First-principles data

| Compound | Symmetry | Case | Theory | Cell volume per atom [Å³ per atom] | experimental value |
|---|---|---|---|---|---|
| calcium cadmium tungsten oxide (Ca2CdWO6) | I4/m, tetragonal | 6 GPa | LDA | 12 | - |
| Mo5Pt3 intermetallic | Cmmm, orthorhombic | - | r2SCAN | 15 | - |
| Ba4Bi3SbO10 | P1 | - | PBEsol | 18 | - |
| BaGaAlSe4 | P4/nbm | +1.5% biaxial strain in the (001) plane | HSE06 | 30 | - |
| Ca2IrZn6 intermetallic | P-3m1, trigonal | - | SevenNet-l3i5 (machine-learned potential) | 19 | - |
| SnMgAsSb | R3m, rhombohedral | - | r2SCAN | 31 | - |
| silver cadmium vanadium telluride (Ag2CdVTe4) | I-42m, tetragonal | -1.5% uniaxial deformation along [001] | r2SCAN | 32 | - |
| titanium trialuminide | P4/mmm, tetragonal | - | r2SCAN | 16 | - |
| gamma-CuBr | F-43m | at 1.5 GPa | HSE06 | 23 | CuBr (F-43m) at ambient pressure: volume 23.09 Å³/atom (diffraction) |
| HfTiSn intermetallic | I4mm, tetragonal | - | LDA | 19 | - |
| Sc6In4AlGa intermetallic | I4/mmm, tetragonal | - | PBEsol | 21 | - |
| BiBa4P3O10 | P1, triclinic | - | SevenNet-0+D3(BJ) (machine-learned potential) | 18 | - |
| HfAuAl | F-43m | - | PET-OMAD-S (machine-learned potential) | 20 | - |
| Zr3S3SeTe2 | Cm | -3% biaxial strain in the (001) plane | rVV10 | 26 | - |
| copper nickel silicide (CuNi2Si) | P4/mmm, tetragonal | - | r2SCAN | 11 | - |
| Mn2FeSn | F-43m | - | HSE06 | 17 | - |